Calculated properties

Co1 Fe2 Mn2 (space group Cm)
functional: MEAM (force field)
volume: 11.8 Å³/atom

Ge3 Si2 Sn1 (space group I$\bar{4}$m2)
functional: MACE-MPA-0 (machine-learned potential)
shear modulus (Hill average): 28.15 GPa
Young's modulus (Hill average): 73.62 GPa
elastic constant C11: 106.8 GPa
elastic constant C12: 35.69 GPa
elastic constant C13: 50.70 GPa
elastic constant C33: 86.40 GPa

Co2 Fe1 Pt1 (space group C2/m)
functional: EAM (force field)
volume: 11.5 Å³/atom

CuPt-ordered GaP$_{0.5}$As$_{0.5}$ (space group R3m), +1% [11$\bar{2}$0] uniaxial strain
functional: DFT-PBE
volume: 22.4 Å³/atom

Zr3Te4 (space group R-3m)
functional: r²SCAN+rVV10
density of states within about 0.2 eV of the Fermi level: 0.725 states/eV per atom

Fe1 Mn1 Ni6 (space group P4/mmm), 2.5 GPa
functional: DFT-PBEsol
density of states within about 0.4 eV of the Fermi level: 0.901 states/eV per atom
spin polarisation near the Fermi level: -18.44 %
largest spin moment on one atom: 3.148 μB

ordered W$_{0.5}$Mo$_{0.5}$STe (space group P$\bar{6}$m2)
functional: MACE-MPA-0+D3(BJ) (machine-learned potential)
volume: 20.8 Å³/atom

ice VIII (H2O) (space group I41/amd)
functional: revPBE+D3
volume: 5.7 Å³/atom
expt.: volume 6.20 Å³/atom (diffraction)

ordered Hf$_{0.75}$Ti$_{0.25}$S$_{1.25}$Se$_{0.75}$ (space group P3m1)
functional: rVV10
remark: doubtful: the gap is so narrow that the bands may be inverted
electron effective mass: 1.06 m_e

Pb2 S6 Sc1 Ta1 (space group C2/m), +1% uniaxial deformation along [100], cell otherwise fixed
functional: DFT-PBE
mean distance to the nearest neighbour: 2.562 Å
shortest distance from S to its first shell of neighbours: 2.434 Å
longest distance from S to its first shell of neighbours: 2.597 Å

Co2 Ir1 (space group I4/mcm)
functional: DFT-PBE
magnetic moment: 1.27 μB/atom

Al1 In2 N5 Y2 (space group R$\bar{3}$m), (0001) biaxial strain, ε$_∥$ = +3%, ε$_⊥$ = 0
functional: DFT-PBEsol
electron effective mass: 0.15 m_e

Ca1 Cd1 Ge2 Li4 (space group R$\bar{3}$m)
functional: SevenNet-0 (machine-learned potential)
volume: 17.9 Å³/atom

Ag2 Au1 Pd1 (space group Pmm2), (001) biaxial strain, ε$_∥$ = -3%, ε$_⊥$ = 0
functional: r²SCAN+rVV10
remark: doubtful: the k-mesh, or the interpolation on it, may be too coarse
density of states within about 0.2 eV of the Fermi level: 0.265 states/eV per atom
mean Fermi velocity: 10.32 10⁵ m/s

InGaSc2N4 (space group R3m), -1.5% biaxial strain in the (0001) plane
functional: DFT-PBE
hole mass (harmonic mean over directions): 0.551 m_e
energy relative to the unstrained cell: 5.854 meV/atom
mean in-plane stress, positive in tension: -4.318 GPa

Ge1 Si1 W1 (space group P3$_2$12), -1.5% [0001] uniaxial strain
functional: DFT (r2SCAN)
lowest optical phonon at the zone centre (negative if imaginary): 130.1 cm⁻¹

rock-salt BaSe (space group Fm$\bar{3}$m)
functional: DFT-PBE
remark: without LO-TO splitting
highest zone-center phonon: 100 cm-1
expt.: highest zone-centre phonon 100 cm⁻¹ (infrared reflection TO mode)

AuNiO2 (space group P-4m2)
functional: DFT-PBE
remark: doubtful: it includes the strain energy of another functional's geometry
formation energy: -0.28 eV/atom

Ti3CoSi4 (space group Pm)
functional: DFT-PBEsol
density: 4.777 g/cm³
mean distance to the nearest neighbour: 2.432 Å
lattice constant a: 4.888 Å
lattice constant b: 3.664 Å
lattice constant c: 6.120 Å
β of the conventional cell: 92.79 °

N1 Si1 V1 Zr1 (space group R3m)
functional: MACE-MPA-0 (machine-learned potential)
lowest optical phonon at the zone centre (negative if imaginary): 91.40 cm⁻¹

Mn1 Se2 Te4 Zn5 (space group Cm)
functional: DFT-PBE
magnetic moment: 0.42 μB/atom

Co2 Ge1 Zn1 (space group Fm$\bar{3}$m)
functional: DFT-PBE
remark: doubtful: it includes the strain energy of another functional's geometry
formation energy: -0.11 eV/atom

Al1 Ga5 N6 (space group Cm)
functional: RPBE
hole mass (harmonic mean over directions): 0.436 m_e

Eu1 Pb1 Se1 Te1 (space group R3m), (0001)-plane biaxial strain: -0.75%
functional: DFT-PBEsol
volume: 30.5 Å³/atom